Simulation summary

Task: estimate the r²SCAN result for L12 LuPt3 [Pm-3m] (remark: doubtful).
Answer: ⟨vF⟩ 4.136 10⁵ m/s

Task: estimate the GGA-PBEsol result for zinc-blende gallium arsenide [F-43m] (at a pressure of 2 GPa).
Answer: V/N 22 Å³/atom
In experiments on GaAs (F-43m) at ambient pressure, the volume is 22.59 Å³/atom (diffraction).

Task: estimate the MACE-MPA-0 (machine-learned potential) result for Cd2SSe [P-4m2] ((001) biaxial strain, ε = -1.6%).
Answer: V/N 28 Å³/atom

Q: What does PW91 give for ZrSiC2 [P3m1] (-1.2% uniaxial strain along [11-20])?
A: The hole effective mass (harmonic mean over directions) is 0.324 m₀.